compound & space group & case & functional & remark & volume [Å³/atom] & observed \\
\hline
Ag6GeSO8 & I41/amd & (001)-plane biaxial strain: -0.5% & SevenNet-l3i5 (machine-learned potential) & - & 14.6 & unstrained Ag6GeSO8 (I41/amd): volume = 14.42 Å³/atom (diffraction) \\
C6F6 & P21/c & - & r2SCAN+D3(BJ) & - & 11.9 & C6F6 (I41/a): volume = 12.62 Å³/atom (125 K, diffraction) \\
Ti8C2N3 & C2/m & 3 GPa & r²SCAN & - & 11.7 & - \\
Rb3RhO4 & I4/mmm & uniaxial strain ε = -3% along [100] & PET-OMat-S (machine-learned potential) & - & 20.7 & - \\
UFe3B2 & P6/mmm & (0001)-plane biaxial strain: +4.5% & rSCAN & - & 11.1 & unstrained UFe3B2 (P6/mmm): volume = 11.04 Å³/atom (diffraction) \\
antiperovskite Ca3SnO & Pm-3m & -1.5% biaxial strain in the (110) plane & r²SCAN & - & 22.0 & unstrained Ca3SnO (Pm-3m): volume = 22.59 Å³/atom (diffraction) \\
ZrSnSe2Te2 & P2/m & - & r2SCAN+D3(BJ) & - & 29.7 & - \\
Mg8S3Se4Te & P4/mmm & - & r²SCAN & - & 20.2 & - \\
YAu4Li2 & I4/mmm & - & r²SCAN & - & 18.2 & - \\
Tl3TeO3F3 & R3 & - & SevenNet-0 (machine-learned potential) & doubtful: it relaxed to a cell whose proportions differ from the given one's by over 8% & 19.8 & - \\
Ga4NPSb2 & R3m & - & GGA-PBEsol & - & 21.9 & - \\
Au2Al2C3 & R3m & 4.5 GPa & DFT-LDA & - & 12.5 & - \\
Mo15Sn2Se19 & R-3c & - & PET-MAD-S 1.6 (machine-learned potential) & - & 22.5 & - \\
Bi2TeO6 & Aea2 & (001)-plane biaxial strain: -0.75% & SevenNet-l3i5 (machine-learned potential) & - & 14.0 & - \\
ZnIn3AsTe4 & P1 & P1 site ordering, fraction of unlike pairs = 50% & HSE & - & 33.0 & - \\
BiOF & R-3m & at 6 GPa & GGA-PBEsol & - & 14.5 & BiOF (P4/nmm) at ambient pressure: volume = 14.66 Å³/atom (diffraction) \\
yttrium disulfide (YS2) & C2/m & - & HSE & - & 22.8 & - \\
SrScO3 & Pm-3m & - & DFT-LDA & - & 13.1 & - \\
Fe3Pd & Pmmn & - & GGA-PBEsol & - & 12.4 & Fe3Pd (Pm-3m): volume = 13.91 Å³/atom (diffraction) \\
ZnIn2SnN4 & Pm & - & r²SCAN & - & 14.6 & - \\
AlTa4W5 & P4/mmm & - & r²SCAN & - & 16.6 & - \\
ZnRh7 & Fm-3m & - & GGA-PBEsol & - & 13.5 & - \\
AgFe2GaTe4 & C2 & - & PET-OMat-S (machine-learned potential) & - & 30.0 & - \\
Ga3Se3S & R-3m & - & SevenNet-0 (machine-learned potential) & - & 22.5 & - \\
scheelite-type calcium molybdenum oxide & I41/a & - & GGA-PBEsol & - & 12.8 & volume = 12.99 Å³/atom (298 K, diffraction) \\
Ca2PtO4 & Cmmm & 3 GPa & MACE-MPA-0 (machine-learned potential) & - & 14.2 & - \\
HfNi4S4 & I-42m & - & DFT-LDA & - & 15.6 & - \\
V2WSi6 & C222 & uniaxial strain ε = -2% along [001] & r²SCAN & - & 12.7 & - \\
Zr2MnZn & P4/mmm & 7.5 GPa & r²SCAN & - & 16.3 & - \\
ordered CdCuP0.5As0.5 & P-6m2 & - & PET-MAD-S 1.6 (machine-learned potential) & - & 17.6 & - \\
ZnBi2O6 & C2 & - & GGA-PBEsol & - & 12.8 & - \\
ordered Mg0.5Hg0.5S & P3m1 & 2 GPa & DFT-LDA & - & 22.9 & - \\